DFT results

* CoGeRuSi (Pmn21, orthorhombic): MACE-MPA-0 (machine-learned potential) (remark: without LO-TO splitting) maximum zone-center phonon frequency (no LO-TO splitting) 405 cm-1
* zinc-blende gallium monoarsenide, biaxially strained by -0.75% in the (110) plane: PBE (remark: without LO-TO splitting) maximum zone-center phonon frequency (no LO-TO splitting) 258 cm-1 [measured: unstrained GaAs (F-43m): highest zone-centre phonon 267.5 cm⁻¹ (zone-centre TO phonon)]
* AsK4PZn (R3m, rhombohedral): PET-OMAD-S (machine-learned potential) (remark: without LO-TO splitting) maximum zone-center phonon frequency (no LO-TO splitting) 397 cm-1
* PtSe4Zr (P2/m, monoclinic), strained +3.38% in shear between [001] and [010]: PBE+D3(BJ) (remark: without LO-TO splitting) maximum zone-center phonon frequency (no LO-TO splitting) 240 cm-1
* ordered Si0.5Ge0.25Sn0.25 (P3m1, trigonal), uniaxial ε_[1-100] = -2.25%, ε_⊥ = 0: GFN1-xTB (tight binding) (remark: without LO-TO splitting) maximum zone-center phonon frequency (no LO-TO splitting) 461 cm-1
* GaAl7As8 (P-4m2), +1% biaxial strain in the (001) plane: PBEsol (remark: without LO-TO splitting) maximum zone-center phonon frequency (no LO-TO splitting) 375 cm-1
* stannite Cu2GeTe4Zn, uniaxial [001] strain of -1.5%: r2SCAN (remark: without LO-TO splitting) maximum zone-center phonon frequency (no LO-TO splitting) 223 cm-1
* Nb2MnCoSb2 (R3m): SevenNet-0 (machine-learned potential) (remark: without LO-TO splitting) maximum zone-center phonon frequency (no LO-TO splitting) 229 cm-1
* CuAgNiGa (F-43m): SevenNet-l3i5 (machine-learned potential) (remark: without LO-TO splitting) maximum zone-center phonon frequency (no LO-TO splitting) 181 cm-1
* CO2Sn2, 2D sheet, both in-plane lattice constants changed by +3%: r2SCAN (remark: without LO-TO splitting) maximum zone-center phonon frequency (no LO-TO splitting) 657 cm-1
* ordered CdSe0.5Te0.5 (R3m, rhombohedral), biaxially strained by +2% in the (0001) plane: Stillinger-Weber (force field) (remark: without LO-TO splitting) maximum zone-center phonon frequency (no LO-TO splitting) 235 cm-1
* Al4As3B4N4P (P-6m2, hexagonal): r2SCAN+D3(BJ)-ATM (remark: without LO-TO splitting) maximum zone-center phonon frequency (no LO-TO splitting) 1021 cm-1
* KLaZrO4 (P4/nmm), on the lattice of KLaTiO4: PBEsol (remark: without LO-TO splitting) maximum zone-center phonon frequency (no LO-TO splitting) 818 cm-1
* cupric selenide (F-43m, cubic): PBEsol (remark: without LO-TO splitting) maximum zone-center phonon frequency (no LO-TO splitting) 216 cm-1 [measured: CuSe (hexagonal CuSe, P63/mmc): highest zone-centre phonon 262 cm⁻¹ (powder, micro-Raman spectroscopy)]
* O7TaY3 (Cmmm, orthorhombic): SevenNet-l3i5 (machine-learned potential) (remark: without LO-TO splitting) maximum zone-center phonon frequency (no LO-TO splitting) 725 cm-1
* trisodium phosphide (Fm-3m, cubic): PW91 (remark: without LO-TO splitting) maximum zone-center phonon frequency (no LO-TO splitting) 203 cm-1